As measured, RuSr2H6 (Fm-3m) has a volume of 12.19 Å³/atom (diffraction).
Task: estimate the LDA result for cubic RuSr₂H₆ in Fm3̄m.
Answer: mean atomic volume 11.5 Å³ per atom

Q: What does rMS-RPBEl give for tetragonal MgSrBa₂ in P4/mmm?
A: The mean atomic volume is 54.1 Å³ per atom.

Q: What does MACE-MPA-0 (machine-learned potential) give for Ta5Ru3 in P4/mmm?
A: The mean atomic volume is 16.4 Å³ per atom.

Task: estimate the GGA-PBEsol result for tetragonal TaTiGe in P4/nmm.
Answer: mean atomic volume 15.8 Å³ per atom

Q: What does GGA-PBEsol give for monoclinic ordered Zn₀.₅Cd₀.₅S₀.₅Se₀.₅ in Cm (+1% (001) biaxial strain)?
A: The mean atomic volume is 23.7 Å³ per atom.

Q: What does HSEsol give for hexagonal Cu₂Ag₃Zr₃ in P6̄2m?
A: The mean atomic volume is 17.8 Å³ per atom.

Q: What does GGA-PBEsol give for tetragonal Pd₅TiSb in P4/mmm?
A: The mean atomic volume is 16.4 Å³ per atom.

Q: What does r²SCAN give for GaAl2P2As in P3m1?
A: The mean atomic volume is 21.2 Å³ per atom.

Task: estimate the MS0 result for tetragonal Co₂VTiSb₂ in P4̄m2.
Answer: mean atomic volume 16.4 Å³ per atom

Task: estimate the GGA-PBEsol result for cubic Nb₃ZrC₄ in Pm3̄m.
Answer: mean atomic volume 11.4 Å³ per atom

Q: What does PET-OMAD-S (machine-learned potential) give for orthorhombic ordered K₀.₇₅Na₀.₂₅CN in Fmm2?
A: The mean atomic volume is 20.5 Å³ per atom.

Task: estimate the r²SCAN result for trigonal PbGe₃C₂ in P3m1 (pressure: 5 GPa).
Answer: mean atomic volume 17.0 Å³ per atom

Task: estimate the r²SCAN+D3(BJ) result for trigonal Ge₃Ga₃Sb₃SeS₂ in P31m (ε_[112̄0] = +2%, uniaxial).
Answer: mean atomic volume 26.5 Å³ per atom

Q: What does GGA-PBEsol give for tetragonal CuRuTa in I4mm?
A: The mean atomic volume is 14.3 Å³ per atom.

Task: estimate the SevenNet-l3i5 (machine-learned potential) result for TiCu2Ga in P63/mmc.
Answer: mean atomic volume 14.2 Å³ per atom

Q: What does LDA give for YHTeSe in Pm?
A: The mean atomic volume is 25.1 Å³ per atom.